DFT results

AgAl [I4mm, #107], neutral Ag vacancy defect (site 4 of 4), 24 atoms per supercell by r²SCAN+D3(BJ) → density of electronic states g(E) within roughly 0.4 eV on either side of the Fermi level 0.351 states/eV per atom
TiRuO3 (010) [P21/m, #11], 11.0 Å slab by SOGGA → CBM depth below vacuum 3.86 eV
Y4CSeS2 [P2/m], P substituting for Se, 25% P by DFT-r2SCAN → density of electronic states g(E) within roughly 0.4 eV on either side of the Fermi level 0.266 states/eV per atom
YNbO4 [P2/c], (010) surface, 10.8 Å film by DFT-PBEsol → theoretical lowest direct band-gap energy E_dir 3.332 eV; vs experimental value: bulk YNbO4 (C2/c): band gap = 4.4 eV (transmittance)
GaTaO4 (gallium tantalate) [C2/m, #12], (110) surface, 7.2 Å slab by CHGNet 0.3.0 (machine-learned potential) → E_surf 0.47 J/m2
SrSeO3 [Pnma], (100) surface, 12.5 Å film by DFT-HSE06 → E_surf 0.25 J/m2
BaAgSbSe3 [P21/m], (010) surface, 6.3 Å film by HISS+SOC → CBM depth below vacuum 3.62 eV
Ba5SrS5O [Cm] by DFT-HSE06 (remark: doubtful) → conduction-band effective mass 0.49 mₑ
PbZnSeTe, substitutional In impurity at the Pb site in a sheet, 1/9 substitution by r²SCAN+rVV10 → M_tot per cell 1 μB, max. atomic spin moment ms 0.126 μB
YPtZnAl2 (100) [I4mm, #107], 12.2 Å slab by DFT-HSE06 → density of electronic states g(E) within roughly 0.2 eV on either side of the Fermi level 0.548 states/eV per atom
CaMg2MnSe4 [Fmmm, #69], neutral Mg vacancy defect, 32 atoms per supercell by DFT-PBEsol → M_tot per cell 1.997 μB, max. atomic spin moment ms 4.142 μB
A15 V3Au [Pm-3n, #223], substitutional Zr impurity at the vanadium site, 1/24 substitution by DFT-r2SCAN (remark: doubtful) → cell parameter a 4.903 Å, average bond length at the dopant site (14 nearest neighbors) 2.916 Å, relative change in volume per atom 3.935 %
Ir2Al3 [P-3m1, #164] by SCAN+rVV10 → density of electronic states g(E) within roughly 0.4 eV on either side of the Fermi level 0.476 states/eV per atom
TaMo3Se6Te2 [P1, #1] by SG4 → density of electronic states g(E) within roughly 0.4 eV on either side of the Fermi level 0.387 states/eV per atom
Rh4PtGa5 (110) [P4/mmm, #123], 8.3 Å slab by DFT (LDA) → density of electronic states g(E) within roughly 0.2 eV on either side of the Fermi level 0.472 states/eV per atom
Ga3AlNAs3 [Pmm2, #25], neutral As vacancy defect (site 2 of 3), relative to the pure elements, supercell of 32 atoms by SevenNet-0+D3(BJ) (machine-learned potential) → formation enthalpy 1.78 eV
Sc2CoSi2 [P4/mbm], (100) surface, 6.1 Å film by MACE-MPA-0 (machine-learned potential) → E_surf 1.62 J/m2
Sc8PdCu2 (110) [C2/m, #12], 8.9 Å slab by DFT-PBEsol → E_surf 1.56 J/m2
PtNi2Al3 [Pmmm], Si substituting for Al (next to 6 Al, 6 Ni and 2 Pt), 1 in 12 by DFT-PBEsol → density of electronic states g(E) within roughly 0.4 eV on either side of the Fermi level 0.399 states/eV per atom
Ba2Zn4AlSn3 [C222, #21], substitutional Cu impurity at the Zn site (site 2 of 3), 1/12 substitution by DFT-PBEsol → density of electronic states g(E) within roughly 0.4 eV on either side of the Fermi level 0.313 states/eV per atom
Ag12InSn3 [P4/mmm, #123], neutral Sn interstitial, relative to the pure elements, supercell of 32 atoms by MS-PBEl (remark: doubtful: it includes the strain energy of another functional's geometry) → formation enthalpy 2.58 eV
Ca2SnTe3 (11-20) [P-3m1, #164], 8.9 Å slab by DFT-HSE06 → average nearest-neighbor distance 3.017 Å, slab thickness d between the centres of the outermost atoms 7.014 Å, shortest nearest-neighbor distance 2.933 Å
ZnInAsTe [R3m], (11-20) surface, 10.7 Å film by PET-OMat-S (machine-learned potential) → E_surf 0.35 J/m2
Ca2Zn3InGa4 [P-4m2] by DFT (LDA) → density of electronic states g(E) within roughly 0.4 eV on either side of the Fermi level 0.305 states/eV per atom
Ca4La4Ag16Si15Ge [I4mm, #107] by optPBE-vdW → density of electronic states g(E) within roughly 0.4 eV on either side of the Fermi level 0.288 states/eV per atom
Sr3FeCu2O9 [P-3, #147] by PBEsol+DMFT → largest screened d-shell local moment in the paramagnetic phase 3.002 μB, largest equal-time local magnetic moment of any d shell 3.255 μB
Co3GaGe2 [P6/mmm, #191], neutral O at an interstitial site, 36 atoms per supercell by EV93 (remark: doubtful) → spin polarization ratio near the Fermi energy -23.38 %, M_tot per cell 2.897 μB
TaNb3Ru4 [P4/mmm], (110) surface, 8.6 Å film by HSE12s → electron work function 4.69 eV
YScAl2N4 (11-20) [R3m, #160], 7.8 Å slab by DFT-r2SCAN → CBM depth below vacuum 2.22 eV
Mg2PdBi [P4/mmm], neutral Pd-on-Bi antisite, 32-atom cell, from the pure elements by DFT-r2SCAN (remark: doubtful) → formation enthalpy -1.19 eV
MgAgSn (110) [I4/mmm, #139], 4.5 Å slab by DFT-PBEsol → electron work function 4.06 eV
β-iron disilicide, substitutional W impurity at the Fe site (site 2 of 2), 1/8 substitution by DFT (LDA) (remark: doubtful: it includes the strain energy of another functional's geometry) → substitution energy E_sub 2.59 eV